Within r2SCAN meta-GGA, Co2AgCu2 (R-3m, No. 166) is found to have a net magnetic moment μ of 0.73 μB per atom.
Within PBE+U, TlCoZrF7 (Cmcm, No. 63) is found to have a net magnetic moment μ of 0.30 μB per atom.
Within DFT (PBE), MnVSi2 (P21, No. 4) is found to have a net magnetic moment μ of 0.23 μB per atom.
CrNbO4 (I-4m2) (+3% biaxial strain in the (001) plane, other dimensions held) was studied in r2SCAN meta-GGA, where its net magnetic moment μ equals 0.50 μB per atom.
Within DFT (PBE), SrRuO3 (P4/mbm, No. 127) is found to have a net magnetic moment μ of 0.34 μB per atom. When SrRuO3 (orthorhombic perovskite, Pnma) is measured, the saturation moment per atom is 0.32 μB (single crystal, magnetization).
CaMn2P2 (P-3m1, No. 164) (antiferromagnetic order between adjacent (11-20) planes) was studied in r2SCAN meta-GGA, where its net magnetic moment μ equals 0.00 μB per atom.
MnCoPtNi (Pmmm) was studied in DFT (PBE), where its net magnetic moment μ equals 1.11 μB per atom.
YZr2Co9 (R3m, No. 160) was studied in DFT (PBE), where its net magnetic moment μ equals 0.77 μB per atom.
Within DFT-LDA, Mn6MgInC2 (Fm-3m, No. 225) (ferromagnetic) is found to have a net magnetic moment μ of 0.92 μB per atom.
L10 PdFe (P4/mmm, No. 123) was studied in revPBE, where its net magnetic moment μ equals 1.62 μB per atom. In experiments on Fe0.5Pd0.5 (alloy, Fm-3m), the saturation moment per atom is 1.604 μB.
Within LAK, PdPtNi2 (Cmmm) (on the lattice of FePtNi2) is found to have a net magnetic moment μ of 0.59 μB per atom.
Ca2HfRuO6 (P4/mmm) (on the lattice of Sr2HfRuO6) was studied in DFT (PBEsol) (remark: doubtful), where its net magnetic moment μ equals 0.18 μB per atom.
Within r2SCAN+rVV10, VPtS2Se2 (P-3m1) is found to have a net magnetic moment μ of 0.21 μB per atom.
Within DFT (PBEsol), Li4RuIrO6 (C2, No. 5) (ε_biax = +1.6% in the (010) plane) is found to have a net magnetic moment μ of 0.25 μB per atom.
Fe3Co4Ni5 (P2/m) (+3% shear strain between [001] and [010]) was studied in DFT (PBEsol), where its net magnetic moment μ equals 1.43 μB per atom.
Within DFT (PBEsol), Ni2Cu (Fm-3m, No. 225) (under an applied pressure of 20 GPa) is found to have a net magnetic moment μ of 0.32 μB per atom.
NiCu (Pm-3m, No. 221) was studied in DFT (PBE), where its net magnetic moment μ equals 0.09 μB per atom.
Within DFT (PBE), Ni4MnCu3 (I4/mmm, No. 139) (ε_biax = +1.5% in the (001) plane) is found to have a net magnetic moment μ of 0.60 μB per atom.
NbTiO4 (P4/mmm, No. 123) was studied in DFT (PBEsol), where its net magnetic moment μ equals 0.16 μB per atom.
Within DFT (PBE), Fe3Li3Se4 (Cm, No. 8) (remark: not the ground state) is found to have a net magnetic moment μ of 1.07 μB per atom.
Within r2SCAN meta-GGA, TiNbRuCo (P4mm, No. 99) is found to have a net magnetic moment μ of 0.45 μB per atom.
Within DFT (PBE), FeO (Fm-3m) (+1.5% uniaxial strain along [111]) is found to have a net magnetic moment μ of 2.00 μB per atom.
LaMn2PbO6 (R32) was studied in PBE+U, where its net magnetic moment μ equals 0.70 μB per atom. In the lab, La0.5Pb0.5MnO3 (alloy, R-3c) shows a saturation moment per atom of 0.63 μB (dc magnetometry).
VSnSe4 (P3m1) (at 1.5 GPa) was studied in PBE+D3(BJ), where its net magnetic moment μ equals 0.18 μB per atom.